Computed values

* Ta-W-Cr compound Ta3W4Cr (P4/mmm), Mo substitutional on Cr (MoCr), substitution level 1/4: rMS-RPBEl average DOS within approximately ±0.4 eV of the Fermi level 0.549 states/eV per atom
* YMn2GeSi (I4mm), (100) surface, 7.7 Å film: r2SCAN meta-GGA electron work function 4.22 eV
* hafnium tantalum niobium carbide Hf3TaNb2C6 (C2/m): r2SCAN meta-GGA length of lattice vector a 5.567 Å, lattice parameter b 9.645 Å, c 5.584 Å, mass density 11.44 g/cm^3, mean NN distance 2.257 Å, cell angle beta (conventional cell) 109.4 °
* η2-AlCu: DFT (PBEsol) (remark: doubtful) average DOS within approximately ±0.4 eV of the Fermi level 0.195 states/eV per atom
* Cu2FeAlO4 (P-3m1), (11-20) surface, 7.0 Å film: HSE06 hybrid DFT (remark: doubtful: it includes the strain energy of another functional's geometry) E_surf 1.06 J/m2
* Hf2Zn (I4/mmm), (100) surface, 11.2 Å film: PET-OMat-S (machine-learned potential) E_surf 1.82 J/m2
* Nb2WTiC4 (R3m), (11-20) surface, 7.7 Å film: r2SCAN meta-GGA mean NN distance 2.091 Å, slab thickness between the outermost nuclei 6.417 Å, shortest interatomic distance d_min 2.013 Å
* ScV2AlO6 (R3), neutral O vacancy (site 2 of 2), 40-atom cell: r2SCAN meta-GGA degree of spin polarisation around EF 98.14 %, total magnetization of the cell 16 μ_B
* Y2AsSb(11-20) surface (P63/mmc), 8.3 Å thick film: HSEsol computed energy gap 0.34 eV
* Zr-Ti-Nb compound ZrTi2Nb6 (C2/m), (110) face, 8.3 Å thick film: r2SCAN meta-GGA E_surf 2.25 J/m2
* Zr3S5Te (R3): PET-OMat-S+D3(BJ) (machine-learned potential) E_f -1.53 eV per atom
* W-Ag compound WAg (Cmme), (110) face, 10.3 Å thick film: OFR2 average DOS within approximately ±0.2 eV of the Fermi level 0.589 states/eV per atom
* Au-Ag compound Au2Ag3 (C2/m): MACE-MPA-0 (machine-learned potential) E_f -0.05 eV per atom
* delafossite ScCuO2 (R-3m), Ta substituting for Sc, 1 in 7: r2SCAN meta-GGA (remark: doubtful: the moment doesn't fit the electron count, so bands are partly filled on this k-mesh) computed largest gap near EF 1.847 eV, computed highest occupied to lowest unoccupied eigenvalue gap 0.000 eV; vs lab value: undoped ScCuO2 (3-layer polytype, R-3m): optical gap = 3.88 eV (powder, UV-vis absorption spectra)
* BaAl2Te4 (P4/nbm), (101) surface, 5.2 Å film: DFT (PBEsol) EA 3.05 eV
* HfSc8Ge3N3 (Cm), dopants far apart: r2SCAN meta-GGA (remark: doubtful: the reference from which the result counts may be unsound) pair interaction energy (negative = attractive) 0.258 eV
* YCo2SiP (I4mm), Ni substituting for Co, 1 in 10: HSE06 hybrid DFT (remark: doubtful) substitutional energy -0.67 eV
* Ge7Si3C6 (Cm): DFT (PBEsol) average DOS within approximately ±0.4 eV of the Fermi level 0.117 states/eV per atom
* Rb2GeClI2Br (Immm): vdW-DF2 (remark: doubtful: the cell and its end members may not have kept one structure) enthalpy of mixing ΔH_mix from the Immm end members Rb2GeClBr3 and Rb2GeClI3 -24.94 meV/atom
* ScNiGe (Pnma), (010) surface, 6.1 Å film: SCAN+rVV10 (remark: doubtful: it includes the strain energy of another functional's geometry) E_surf 2.10 J/m2
* Nb-Co compound NbCo3 (Pmmn): MACE-MPA-0 (machine-learned potential) E_f -0.10 eV per atom; vs lab value: NbCo3 (phase not stated): formation enthalpy = -14.1 kcal/mol (298 K)
* SrMg4 (I4/m): DFT (PBEsol) cell volume per atom 27.4 A^3/atom; vs lab value: SrMg4 (P63/mmc): volume = 30.15 Å³/atom (diffraction)
* bismuth selenobromide (BiSeBr) (P63mc), isolated sheet, layer count 1: PBEsol+D3(BJ) computed energy gap 1.53 eV; vs lab value: bulk BiSeBr (Pnma): optical gap = 1.54 eV (light polarised E perpendicular to c)
* KMgTlSiTe4 (I222): TASK computed largest gap near EF 2.647 eV, computed highest occupied to lowest unoccupied eigenvalue gap 2.647 eV
* Rh-Co-Ni-Al compound RhCo3Ni2Al6 (Fmmm), Pd substitutional on Ni (PdNi), substitution level 1/4: r2SCAN meta-GGA (remark: doubtful) average DOS within approximately ±0.4 eV of the Fermi level 0.273 states/eV per atom, degree of spin polarisation around EF 24.02 %, total magnetization of the cell 5.047 μ_B, largest local spin magnetic moment μ_spin 1.185 μ_B
* cobalt nickel silicide Co2Ni3Si10 (I4/mmm), Al substitutional on Si (AlSi) (site 3 of 3), doped with 2.5% aluminum: AM05 average DOS within approximately ±0.4 eV of the Fermi level 0.181 states/eV per atom
* KAu3Sn3 (Pmmn), (100) surface, 11.6 Å film: r2SCAN meta-GGA average DOS within approximately ±0.2 eV of the Fermi level 0.352 states/eV per atom
* Pd-Au-Cu compound Pd5AuCu2 (I4/mmm), neutral N interstitial (N(i)), 32-site supercell: DFT-LDA average DOS within approximately ±0.4 eV of the Fermi level 0.856 states/eV per atom
* AlB2-type MgB2 (P6/mmm): BEEF-vdW average DOS within approximately ±0.4 eV of the Fermi level 0.217 states/eV per atom
* cubic cadmium selenide(110) surface (F-43m), 4.3 Å thick film: DFT (PBEsol) E_surf 0.29 J/m2
* Mg-Ga-Sn compound Mg6GaSn (P4/mmm), neutral Ga-on-Mg antisite defect (GaMg) (next to 4 Ga and 8 Mg), 32-atom supercell, referenced to the pure elements: r2SCAN+SOC E_form -0.09 eV
* MgPtPdAl (F-43m), (110) surface, 4.4 Å film: MACE-MPA-0 (machine-learned potential) E_surf 1.04 J/m2